Computed values

Within B3LYP, monoclinic lanthanum dititanate is found to have an ε_inf of 4.62.
Within hybrid DFT (HSE06), CdCl2-type cobalt dichloride (No. 166) (at the r²SCAN equilibrium geometry) (remark: on the structure from r²SCAN) is found to have an ε_inf of 3.27.
β-Bi2Mo2O9 was studied in PBE+D3 (remark: D3 may have made this false), where its ε_inf equals 5.38.
Within HSE06+D3, rhombohedral tetraboron carbide (No. 166) is found to have an ε_inf of 7.23.
Within PBE+D3, double perovskite Ca2AlTaO6 is found to have an ε_inf of 4.30.
B1 rubidium fluoride (at the r²SCAN equilibrium geometry) was studied in DFT-PBEsol (remark: on the structure from r²SCAN), where its ε_inf equals 2.13. In the lab, it shows an electronic permittivity of 1.93 (293 K).
NaCl-type calcium monoselenide was studied in PBE+D3, where its ε_inf equals 5.73. Measurements on it find an electronic permittivity of 5.04 (rock-salt).
Within RPBE, zircon-type ZrSiO4 is found to have an ε_inf of 4.17. When it is measured, the electronic permittivity is 3.84 (zircon, at optical frequencies, approximate).
monoclinic dilithium carbonate was studied in PBE0, where its ε_inf equals 2.27.
Ca2InNbO6 (P21/c) was studied in DFT (LDA), where its ε_inf equals 4.81.
Within DFT-PBE, SmNbO4 (C2/c) is found to have an ε_inf of 4.69.
Within hybrid DFT (HSE06), weissbergite (thallium antimony disulfide) is found to have an ε_inf of 7.43. In experiments on it, the electronic permittivity is 10.732 (300 K, refractive index dispersion).
Within r²SCANh, zinc(II) selenide is found to have an ε_inf of 6.06. When ZnSe (F-43m) is measured, the electronic permittivity is 6.1 (300 K).
NaI (Fm-3m) was studied in r²SCANh, where its ε_inf equals 3.10. Experiment gives it an electronic permittivity of 3.01 (290 K).
Within HSE06+D3, rock salt caesium fluoride is found to have an ε_inf of 2.26. When it is measured, the electronic permittivity is 2.16.
wurtzite beryllia (No. 186) was studied in r²SCAN+D3, where its ε_inf equals 2.95. As measured, it has an electronic permittivity of 2.95 (square of refractive index).
spinel cadmium selenochromite was studied in RPBE, where its ε_inf equals 12.1. When CdCr2Se4 (Fd-3m) is measured, the electronic permittivity is 11.3 (spinel, 80 K).
Within HSEsol, monoclinic nickel(II) tungstate is found to have an ε_inf of 5.03.
Within DFT-PBE, BaTm2ZnO5 (barium thulium zinc oxide) (No. 62) is found to have an ε_inf of 4.50.
Within DFT-PBE, BaFeF4 (barium iron fluoride) (No. 36) is found to have an ε_inf of 2.75.
Within r²SCANh, B1 lithium bromide is found to have an ε_inf of 3.17. Experimentally, it has an electronic permittivity of 3.16.
orthorhombic elemental iodine was studied in hybrid DFT (HSE06), where its ε_inf equals 5.97.
Within BLYP, Ba3V4O13 (C2/c) (remark: it relaxed far from the starting structure) is found to have an ε_inf of 3.32.
cubic boron monoarsenide (No. 216) was studied in revPBE+D3, where its ε_inf equals 9.68.